Calculated properties

Task: estimate the LDA result for Zn replacing Ni (Zn_Ni) in Ba3CaNi (space group R-3m, #166) (sublattice concentration 1/7).
Answer: average DOS within approximately ±0.4 eV of the Fermi level 0.985 states/eV per atom

Task: estimate the r2SCAN result for Fe substituting for Ni in RhNiCu2Al4 (space group C2) (1 in 4).
Answer: average DOS within approximately ±0.4 eV of the Fermi level 0.313 states/eV per atom, spin polarisation of the electronic states near the Fermi level -1.23 %, total spin magnetic moment of the cell 1.394 Bohr magnetons and max. atomic spin moment ms 1.671 Bohr magnetons

Task: estimate the PBEsol result for Ni7GeSb2P2 (space group I4/mmm, #139) (remark: doubtful: it relaxed to a cell whose proportions differ from the given one's by over 8%).
Answer: average DOS within approximately ±0.4 eV of the Fermi level 0.433 states/eV per atom

Q: What does r2SCAN+SOC give for a neutral vacant Pt site (Va_Pt) (site 1 of 4) in Hf2Pt9Ga (space group P4/mmm, #123) (supercell size: 24 atoms)?
A: The average DOS within approximately ±0.4 eV of the Fermi level is 0.380 states/eV per atom.

Task: estimate the HSE06 result for Ba2LaO3 (space group C2/m, #12).
Answer: average DOS within approximately ±0.4 eV of the Fermi level 0.221 states/eV per atom

Task: estimate the HSE06 result for a neutral Mo antisite on the P site (Mo_P) (site 3 of 6) in ordered W0.25Mo0.75P1.5As0.5 (space group Cm, #8) (supercell size: 36 atoms).
Answer: average DOS within approximately ±0.4 eV of the Fermi level 0.151 states/eV per atom

Q: What does optB86b-vdW give for W substituting for Ta (site 1 of 3) in Ta5Al3 (space group Cmmm) (1 in 20)?
A: The average DOS within approximately ±0.4 eV of the Fermi level is 0.585 states/eV per atom.

Q: What does r2SCAN give for Ru substituting for Fe in MnFeCo2 (space group P4/mmm) (1 in 8)?
A: The average DOS within approximately ±0.4 eV of the Fermi level is 0.498 states/eV per atom, the spin polarisation of the electronic states near the Fermi level is 26.92 % and the max. atomic spin moment ms is 3.263 Bohr magnetons.

Q: What does PBEsol give for Ge replacing O (Ge_O) (6-fold site) in tetragonal perovskite SrRuO3 (space group I4/mcm, #140) (sublattice concentration 1/24)?
A: The average DOS within approximately ±0.4 eV of the Fermi level is 0.531 states/eV per atom, the spin polarisation of the electronic states near the Fermi level is -14.30 %, the total spin magnetic moment of the cell is 12.53 Bohr magnetons and the max. atomic spin moment ms is 1.087 Bohr magnetons.

Task: estimate the r2SCAN result for a neutral vacant Pd site (Va_Pd) (site 2 of 3) in La2Pd4InGe3 (space group P-4m2, #115) (supercell size: 30 atoms).
Answer: average DOS within approximately ±0.4 eV of the Fermi level 0.559 states/eV per atom

Task: estimate the rev-vdW-DF2 result for ScTiPt (space group P-62m, #189).
Answer: average DOS within approximately ±0.4 eV of the Fermi level 0.957 states/eV per atom

Q: What does HSE06 give for a neutral vacant Zn site (Va_Zn) (site 2 of 3) in Sr4Zn3Si (space group Pmm2, #25) (supercell size: 32 atoms)?
A: The average DOS within approximately ±0.4 eV of the Fermi level is 0.626 states/eV per atom.

Q: What does HISS give for a neutral Zr-on-Sn antisite in Zr6CoSn2 (space group P-62m) (27-atom cell) (remark: doubtful: a missing or small moment may come from starting with too little spin, or none)?
A: The average DOS within approximately ±0.4 eV of the Fermi level is 0.697 states/eV per atom.

Task: estimate the PBEsol result for Si replacing As (Si_As) (next to 3 B and 1 In) in InB5P3As3 (space group Cm, #8) (sublattice concentration 1/9).
Answer: average DOS within approximately ±0.4 eV of the Fermi level 0.066 states/eV per atom

Task: estimate the r2SCAN+SOC result for Zn replacing Al (Zn_Al) (site 4 of 4) in Mo3Al8 (space group C2/m, #12) (sublattice concentration 1/24).
Answer: average DOS within approximately ±0.4 eV of the Fermi level 0.268 states/eV per atom

Q: What does PBEsol give for Mg replacing Ru (Mg_Ru) (site 2 of 2) in nine-layer rhombohedral BaRuO3 (sublattice concentration 1/6) (remark: doubtful: the average over energy may be far from the value at the Fermi level itself, and can even change the other way)?
A: The average DOS within approximately ±0.4 eV of the Fermi level is 0.586 states/eV per atom.

Task: estimate the r2SCAN result for Mn (space group I-43m, #217) (remark: doubtful).
Answer: average DOS within approximately ±0.4 eV of the Fermi level 0.838 states/eV per atom, spin polarisation of the electronic states near the Fermi level -6.42 % and max. atomic spin moment ms 4.247 Bohr magnetons
In the lab, it shows an ordered moment of 1.7 μB (for Mn).

Task: estimate the HSE03 result for Cd replacing Cu (Cd_Cu) in eta-Ti4Cu2O (sublattice concentration 1/8).
Answer: average DOS within approximately ±0.4 eV of the Fermi level 0.426 states/eV per atom, spin polarisation of the electronic states near the Fermi level -16.33 %, total spin magnetic moment of the cell 10 Bohr magnetons and max. atomic spin moment ms 0.500 Bohr magnetons

Q: What does PBEsol give for a neutral Zr antisite on the Mg site (Zr_Mg) in MgZr3N (space group Cmcm, #63) (supercell size: 30 atoms)?
A: The average DOS within approximately ±0.4 eV of the Fermi level is 0.684 states/eV per atom.

Q: What does r2SCAN give for SrMg2PtGe (space group I4mm, #107)?
A: The average DOS within approximately ±0.4 eV of the Fermi level is 0.410 states/eV per atom.

Q: What does SOGGA give for a neutral Ir antisite on the Sc site (Ir_Sc) (14-fold site) in Sc3Ir2Cu (space group P4/mmm, #123) (supercell size: 24 atoms)?
A: The average DOS within approximately ±0.4 eV of the Fermi level is 0.491 states/eV per atom.

Q: What does HSE06 give for Cs2IrClBr5 (space group I4mm, #107)?
A: The average DOS within approximately ±0.4 eV of the Fermi level is 0.045 states/eV per atom, the spin polarisation of the electronic states near the Fermi level is -67.82 % and the max. atomic spin moment ms is 0.673 Bohr magnetons.

Task: estimate the WC result for Ge replacing Al (Ge_Al) (next to 8 Al and 4 Cu) in CuAl4 (space group I4/mmm, #139) (x_Ge = 25%).
Answer: average DOS within approximately ±0.4 eV of the Fermi level 0.392 states/eV per atom

Q: What does SCAN+rVV10 give for CuAu-type NiPt?
A: The average DOS within approximately ±0.4 eV of the Fermi level is 0.949 states/eV per atom, the spin polarisation of the electronic states near the Fermi level is -50.15 % and the max. atomic spin moment ms is 0.953 Bohr magnetons.
As measured, Ni0.5Pt0.5 (alloy, Fm-3m) has an ordered moment of 0.28 μB (for Ni, magnetic diffuse neutron scattering).

Q: What does r2SCAN+SOC give for Zr replacing Y (Zr_Y) in YRhPtSi2 (space group Cmme, #67) (sublattice concentration 1/6)?
A: The average DOS within approximately ±0.4 eV of the Fermi level is 0.348 states/eV per atom.

Task: estimate the r2SCAN+SOC result for Y3AsTe2 (space group P-3m1, #164).
Answer: average DOS within approximately ±0.4 eV of the Fermi level 0.476 states/eV per atom

Task: estimate the HSE06 result for As replacing S (As_S) in a sheet of NbS2 (sublattice concentration 1/24).
Answer: average DOS within approximately ±0.4 eV of the Fermi level 0.232 states/eV per atom

Q: What does r2SCAN give for a substitutional Mg dopant (Mg_Ti) in α-Ti (space group P63/mmc, #194) (sublattice concentration 1/36)?
A: The average DOS within approximately ±0.4 eV of the Fermi level is 1.111 states/eV per atom.

Task: estimate the mBEEF result for W4AlSe8 (space group F-43m, #216).
Answer: average DOS within approximately ±0.4 eV of the Fermi level 0.570 states/eV per atom

Task: estimate the HSE06 result for LaZnIn (space group P31m, #157).
Answer: average DOS within approximately ±0.4 eV of the Fermi level 0.522 states/eV per atom

Q: What does HSE06 give for a neutral Mn-on-Fe antisite in Mn3Fe3Ge2 (space group P-6m2) (24-atom cell)?
A: The average DOS within approximately ±0.4 eV of the Fermi level is 0.334 states/eV per atom, the spin polarisation of the electronic states near the Fermi level is -19.45 %, the total spin magnetic moment of the cell is 60.42 Bohr magnetons and the max. atomic spin moment ms is 3.892 Bohr magnetons.

Task: estimate the r2SCAN+D3(BJ)-ATM result for Ba3InO (space group Pm-3m, #221).
Answer: average DOS within approximately ±0.4 eV of the Fermi level 0.750 states/eV per atom